Simulation summary

## hexagonal boron nitride
r²SCAN+rVV10 results
volume per atom: 8.8 Å³/atom
measured: volume = 9.04 Å³/atom (diffraction)

## monoclinic zirconium cobalt tin antimonide Zr$_{8}$Co$_{4}$SnSb$_{3}$ (space group Cm)
PET-OMat-S (machine-learned potential) results
volume per atom: 19.9 Å³/atom

## CaIn2SiO6 (space group Cc), -2.4% biaxial strain in the (001) plane
PET-OMAD-S (machine-learned potential) results
volume per atom: 12.6 Å³/atom

## ZrS (space group P4/nmm)
HSE06 hybrid DFT results
volume per atom: 17.7 Å³/atom
measured: volume = 19.88 Å³/atom (diffraction)

## rhombohedral CAtN (space group R3m)
DFT-LDA results
volume per atom: 25.4 Å³/atom

## rhombohedral Ru-Pt-Al compound Ru$_{3}$PtAl$_{4}$ (space group R$\bar{3}$m)
PET-OMat-S (machine-learned potential) results
volume per atom: 13.7 Å³/atom

## triclinic C$_{16}$H$_{10}$CdN$_{4}$O$_{2}$ (space group P$\bar{1}$)
HSE06+D3(BJ) results
volume per atom: 10.1 Å³/atom

## hexagonal Co-Al compound CoAl$_{3}$ (space group P6$_{3}$/mmc), uniaxial [0001] strain of +0.75%
rMS-RPBEl results
volume per atom: 14.1 Å³/atom